DFT results

We ran DFT (PBEsol) on In₄AlGaP₄Sb₂ (P1) and found that its atomic volume is 26.2 Å³/atom.

When lithium oxide (P4₂/mnm) is calculated with DFT-LDA, the atomic volume is 9.3 Å³/atom. In the lab, Li2O (Fm-3m) shows a volume of 8.22 Å³/atom (diffraction).

We ran r2SCAN+rVV10 on M-type lutetium tantalate (C2/c) (-0.5% uniaxial strain parallel to [001]) and found that its atomic volume is 11.7 Å³/atom. Measurements on unstrained LuTaO4 (P2/c) find a volume of 11.92 Å³/atom (diffraction).

When IrGa₂ (Immm) is calculated with MACE-MPA-0 (machine-learned potential), the atomic volume is 14.8 Å³/atom. Measurements on IrGa2 (Cmcm) find a volume of 15.32 Å³/atom (diffraction).